B1 LaSb by r²SCANh => lattice parameter along the a axis 6.558 angstrom [expt.: a = 6.49 Å (rock salt)]
Y3Fe5O12 (space group No. 230) by PBE+D3 => bulk modulus B0 152 GPa [expt.: bulk modulus 163.97 GPa (garnet, cubic, 293 K, adiabatic, from single-crystal elastic constants, ultrasonic pulse)]
Mn3Sn (space group No. 194) by rev-vdW-DF2 => shear modulus (isotropic average) 54.0 GPa, tensile modulus (isotropic) 141 GPa, orientation-averaged Poisson's ratio 0.309, stiffness matrix element C11 223 GPa, stiffness matrix element C12 90.2 GPa, stiffness matrix element C13 60.9 GPa [expt.: C13 18.1 GPa (hexagonal kagome, antiferromagnetic, single crystal, 300 K, resonant ultrasound spectroscopy)]
NiAs-type PtSn by vdW-DF3-opt2 => heat of formation -0.56 eV atom⁻¹ [expt.: formation enthalpy -117 kJ/mol (NiAs type, 298 K)]
Cs2ZnGe3Te8 (space group No. 19) by PBE0 => average volume per atom 39.4 Å³ per atom [expt.: volume 35.86 Å³/atom (293 K, diffraction)]
orthorhombic PdSe2 by RPBE (remark: it relaxed far from the starting structure; the highest polar mode's) => Γ-point TO mode frequency 237 cm-1
ScRh3 (space group Pm-3m) by r²SCAN0 => heat of formation -0.82 eV atom⁻¹ [expt.: formation enthalpy -207 kJ/mol (give or take 0.015, by direct synthesis calorimetry)]
HoRh (space group Pm-3m) by vdW-DF-cx => average volume per atom 19.0 Å³ per atom [expt.: volume 19.44 Å³/atom (diffraction)]
SrGa2S4 (space group Fddd) by r²SCAN+D4 => heat of formation -1.39 eV atom⁻¹
Pb3O4 (space group P42/mbc), on the r2SCAN structure by G₀W₀@r²SCAN, plus r²SCAN's shift by spin-orbit coupling => theoretical smallest valence-to-conduction band separation at the same k-point 2.53 eV
wurtzite CdSe, structure from r2SCAN with the rVV10 vdW correction by G₀W₀@r²SCAN => theoretical smallest valence-to-conduction band separation at the same k-point 1.82 eV [expt.: band gap 1.8 eV (hexagonal)]
ZrAu2 (space group No. 139) by MACE-MPA-0 (a learned potential that was trained on PBE), at its own relaxed structure and not DFT's => average volume per atom 19.2 Å³ per atom